Calculated properties

## GaInN2(11-20) slab [P3m1, no. 156], 10.1-Å-thick slab
DFT (LDA) results
theoretical VBM–CBM gap: 0.73 eV
experimental value: In0.5Ga0.5N (alloy, wurtzite, P63mc): band gap 1.75 eV (film, 295 K, optical absorption)

## CdMg2S4Zn [Pm, no. 6]
DFT-PBEsol results
theoretical VBM–CBM gap: 2.00 eV

## Al2As3B(11-20) slab [P3m1, no. 156], 5.8-Å-thick slab
PW91 results
theoretical VBM–CBM gap: 0.21 eV

## CdMgTe2(11-20) slab [P3m1, no. 156], 9.2-Å-thick slab
HSE06@PBE results
theoretical VBM–CBM gap: 2.75 eV